{"compound": "Na4Li5(BO3)3", "space_group": "C2/c", "method": "HSE06", "theoretical smallest direct gap [eV]": 5.83}
{"compound": "ZnIn₂SnO₆", "space_group": "R3", "method": "HSE06", "theoretical smallest direct gap [eV]": 2.97, "theoretical E_g (with SOC) [eV]": 2.95}
{"compound": "RbNa₂P", "space_group": "Pmmn", "method": "HSE06", "theoretical smallest direct gap [eV]": 0.88}
{"compound": "CuCdGaS3", "space_group": "Cm", "method": "HSE06", "theoretical smallest direct gap [eV]": 1.46}
{"compound": "AgHg₂AlTe₄", "space_group": "I4̄", "method": "HSE06", "theoretical smallest direct gap [eV]": 0.92, "theoretical E_g (with SOC) [eV]": 0.65}
{"compound": "CaBi6V4O20", "space_group": "P-1", "method": "HSE06", "theoretical smallest direct gap [eV]": 4.23, "theoretical density [g/cc]": 6.44, "formation energy with respect to competing phases [meV atom⁻¹]": -13}
{"compound": "Ag4ZrSe4", "space_group": "I-42m", "method": "HSE06", "theoretical smallest direct gap [eV]": 2.38, "theoretical E_g (with SOC) [eV]": 1.86}
{"compound": "paramontroseite VO2", "space_group": "Pnma", "method": "HSE06", "theoretical smallest direct gap [eV]": 2.63, "theoretical density [g/cc]": 4.30, "formation energy with respect to competing phases [meV atom⁻¹]": 48, "measured": "density = 4 g/cm³ (paramontroseite, orthorhombic)"}
{"compound": "Li2TiN2", "space_group": "P-3m1", "method": "HSE06", "theoretical smallest direct gap [eV]": 2.60}
{"compound": "double perovskite Sr₂CaMoO₆", "method": "HSE06", "theoretical smallest direct gap [eV]": 3.83, "theoretical E_g (with SOC) [eV]": 3.78, "measured": "band gap = 2.7 eV (powder, diffuse reflectance), optical gap = 2.7 eV (at room temperature, from the onset of optical absorption)"}
{"compound": "ZrV₃O₉", "space_group": "Cc", "method": "HSE06", "theoretical smallest direct gap [eV]": 2.15, "theoretical density [g/cc]": 2.89, "formation energy with respect to competing phases [meV atom⁻¹]": 40}
{"compound": "MgIn2Te2Se2", "space_group": "C2", "method": "HSE06", "theoretical smallest direct gap [eV]": 1.89}
{"compound": "K₂Hg₃F₈", "space_group": "C2/m", "method": "HSE06", "theoretical smallest direct gap [eV]": 3.85}
{"compound": "VTcOF₅·4H₂O", "space_group": "P2₁", "method": "r²SCAN+U+rVV10", "theoretical smallest direct gap [eV]": 0.97}
{"compound": "ScGa₃S₆", "space_group": "R3", "method": "HSE06", "theoretical smallest direct gap [eV]": 2.21}
{"compound": "Cu2ZnSiTeSe3", "space_group": "P1", "method": "HSE06", "theoretical smallest direct gap [eV]": 1.76, "theoretical E_g (with SOC) [eV]": 1.64}